compound  symmetry  theory  result  measured
Ba2GdInSe5  Cmc21  HSE06+D3  spin moment per Gd atom 7.00 μB  -
GdB<sub>6</sub>  Pm-3m  DFT-r2SCAN  spin moment per Gd atom 6.97 μB  ordered moment = 6.9 μB (for Gd, by neutron diffraction)
GdIn<sub>3</sub>  Pm-3m  DFT-r2SCAN  spin moment per Gd atom 7.22 μB  -
C15 GdFe<sub>2</sub>  Fd-3m  r²SCAN+rVV10  spin moment per Gd atom 7.61 μB; spin moment per Fe atom 2.62 μB  -
CsGdHgSe3  Cmcm  rVV10  spin moment per Gd atom 6.88 μB  -
GdPt<sub>2</sub>  Fd-3m  DFT-r2SCAN  spin moment per Gd atom 7.12 μB  -
GdSi  Pnma  r²SCAN0  spin moment per Gd atom 7.30 μB  -
GdPd3  Pm-3m  r²SCAN+D4  spin moment per Gd atom 7.02 μB  -
Ba<sub>3</sub>Gd<sub>2</sub>P<sub>4</sub>S<sub>16</sub>  Pbcn  rev-vdW-DF2  spin moment per Gd atom 6.89 μB  -
GdPd  Cmcm  rev-vdW-DF2  spin moment per Gd atom 6.96 μB  -
Ba2GdInTe5  Cmc21  RPBE  spin moment per Gd atom 6.91 μB  -
GdAgGe  P-62m  HSE06+D3  spin moment per Gd atom 7.10 μB  -